Simulation summary

In the lab, Fe0.5Ni0.5 (alloy, Fm-3m) shows a saturation moment per atom of 1.65 μB (magnetisation). r2SCAN predicts that tetrataenite (NiFe) has a net spin moment of 1.75 μB/atom.

In experiments on unstrained GaFeO3 (Pc2_1n, Pna21), the ordered moment is 3.9 μB (for Fe, Fe1 site). optB88-vdW gives GaFeO3 (R32, no. 155) (+2.4% biaxial strain in (11-20), no Poisson relaxation) (remark: not the ground state) a maximum spin magnetic moment on a single atom of 4.071 Bohr magnetons.

r2SCAN gives Zr2CSn MAX phase (P63/mmc) (+1.5% biaxial strain in the (0001) plane, other dimensions held) a mean nearest-neighbour distance of 2.533 Å, a min. C–1NN distance of 2.335 Å and a largest C–ligand distance in the first coordination shell of 2.335 Å.

PET-OMat-S (machine-learned potential) gives Y3ReB7 (Cmcm) (-2.4% biaxial strain in the (001) plane, other dimensions held) a strain energy per atom of 18.29 meV/atom and an average in-plane normal stress (+ tensile, − compressive) of -10.81 GPa.

AM05 gives BaSrHf2O6 (Fm-3m) (remark: doubtful: it includes the strain energy of another functional's geometry) an energy relative to the P4/mmm ordering with 33% unlike pairs of 3.216 meV/atom.

WC gives InAlSb2 (P3m1) (-0.5% biaxial strain in the (0001) plane) a computed direct gap Eg,dir of 0.471 eV.

PBE+D4 gives In3P2As (I-4m2, no. 119) (remark: without LO-TO splitting) a highest Γ-point phonon frequency of 318 cm-1.

PBE+D3(BJ) predicts that TaSSe (P-6m2, no. 187) (pressure: 1 GPa) has an a-axis length of 3.349 Å, a c-axis length of 12.18 Å, a ρ of 8.195 g/cm³, a mean nearest-neighbour distance of 2.528 Å and an average nearest-neighbor distance at the 6-coordinate Ta site of 2.528 Å.

r2SCAN gives CuCrTiTe4 (Ima2, no. 46) a density of electronic states g(E) within roughly 0.4 eV on either side of the Fermi level of 0.287 states/eV per atom, an electron spin polarization in an energy window around EF of 31.77 % and a maximum spin magnetic moment on a single atom of 3.172 Bohr magnetons.

PET-OMat-S (machine-learned potential) gives HfZr3Si3Ge (Pm, no. 6) a bulk modulus of 136 GPa.

PBE gives MgCuZn4O6 (P3m1, no. 156) a net spin moment of 0.04 μB/atom.

Experiment gives unstrained LiTaO3 (R3c) a band gap of 4.53 eV (powder, diffuse reflectance). HSE06@PBE predicts that LiNbO3-type lithium tantalate ((11-20) biaxial strain, ε = -2.4%) has a computed bandgap energy of 5.78 eV.

PBE+D3(BJ) predicts that ordered In0.5Ga0.5N (P-4m2, no. 115) (remark: doubtful: the gap is so narrow that the bands may be inverted) has a directionally averaged hole effective mass (harmonic mean) of 0.103 m₀.

RPBE gives GeS (R3m) (-1.5% biaxial strain in the (0001) plane) (remark: doubtful: it relaxed to a cell whose proportions differ from the given one's by over 8%) a strain energy per atom of 2.526 meV/atom and an average in-plane normal stress (+ tensile, − compressive) of -1.069 GPa.

PET-OMat-S (machine-learned potential) predicts that VMo3N4 (P-3m1, no. 164) has a modulus of rigidity (Hill average) of 213.8 GPa, a polycrystalline Young's modulus (Hill) of 532.6 GPa, a second-order elastic constant C11 of 588.2 GPa, a second-order elastic constant C12 of 212.6 GPa, a second-order elastic constant C13 of 202.7 GPa and a second-order elastic constant C33 of 743.2 GPa.

PET-OMat-S (machine-learned potential) predicts that MnCuGa2 (P4/mmm, no. 123) has a softest optical mode frequency at q = 0 (negative if unstable) of 96.46 cm-1.